Computed values

According to GW (G0W0 from r2SCAN), kawazulite (Bi₂Te₂Se) (+3% strain applied along the [11̄00] axis) has a computed VBM–CBM gap of 0.49 eV. As measured, unstrained Bi2Te2Se (tetradymite, rhombohedral, R-3m) has a band gap of 0.26 eV (powder, 300 K, diffuse reflectance FT-IR).
According to PBEsol, MgZrZnSn (Pmmm) has a formation energy from the elements of -0.35 eV per atom.
According to r2SCAN+SOC, ordered In₀.₅Al₀.₅P₀.₅Sb₀.₅ (P3m1) (remark: doubtful: it includes the strain energy of another functional's geometry) has a formation energy from the elements of -0.34 eV per atom.
At the BEEF-vdW level, LiSc₂BiO₆ (R3) shows a Hill shear modulus of 54.86 GPa, an E_Hill of 140.4 GPa, a single-crystal elastic constant C11 of 195.9 GPa, a single-crystal elastic constant C12 of 83.91 GPa, a single-crystal elastic constant C13 of 58.93 GPa and a single-crystal elastic constant C33 of 168.5 GPa.
According to PBEsol, AlIn3SnO8 (Cm) has a Hill shear modulus of 46.18 GPa, an E_Hill of 122.9 GPa, a highest zone-center phonon frequency of the computed cell of 749.6 cm^-1, an In₄SnO₈–Al₄SnO₈ mixing energy (C2/m endmembers as reference) of 9.717 meV atom⁻¹, a VRH Poisson's ratio of 0.331 and a v_L (polycrystal) of 5.603 km/s.
According to PET-OMat-S (machine-learned potential), ordered Zn₀.₂₅Hg₀.₇₅Se₀.₂₅Te₀.₇₅ (R3m) (remark: without LO-TO splitting) has an ω_max(Γ) of 170 cm^-1.
According to LDA, CdTlF6 (R-3) has a DOS near E_F (about ±0.2 eV) of 0.492 states/eV per atom.
According to optB88-vdW, CsY₂TlSe₄ (P6̄m2) (+1% strain along [0001], no Poisson relaxation) has a strain energy of 0.662 meV atom⁻¹ and a uniaxial stress σ (positive in tension) of 0.731 GPa.
According to BEEF-vdW, RuCu₃ (Cmmm) has a DOS near E_F (about ±0.2 eV) of 0.399 states/eV per atom.
According to HSE06, Ti₂Co (I4/mmm) (P = 8 GPa) has a V/N of 14.0 A^3/atom. Experimentally, Ti2Co (Fd-3m) at ambient pressure has a volume of 12.70 Å³/atom (diffraction).
According to PBEsol, TlMgInCl₆ (P312) has a lowest optical phonon frequency at Γ (imaginary shown as negative) of 37.42 cm^-1, an ε_∞ (isotropic average) of 3.279, a mean long-wavelength refractive index of 1.811 and a n_e − n_o of -0.009.
At the GFN1-xTB (tight binding) level, 8H-silicon carbide (-1.5% strain applied along the [0001] axis) shows a computed lowest direct bandgap of 2.849 eV. In the lab, unstrained SiC (3C, F-43m) shows a smallest direct gap of 5.8 eV (X5v-X1c critical point transition, assigned with band calculation, reflectivity).
At the r2SCAN level, Rb₃SbTe₃ (R3m) shows a V/N of 43.9 A^3/atom.
According to SevenNet-0 (machine-learned potential), Cs₂PbCl₂Br₂ (I4/mmm) has a formation energy from the elements of -1.66 eV per atom.
At the HSE06 level, PdIn (P6₃/mmc) (with the lattice vectors of AuIn) shows a DOS near E_F (about ±0.2 eV) of 0.310 states/eV per atom and a mean Fermi velocity ⟨v_F⟩ of 10.19 10⁵ m/s.
At the r2SCAN0 level, CaRuO₄ (I4₁/a) shows a computed VBM–CBM gap of 3.25 eV.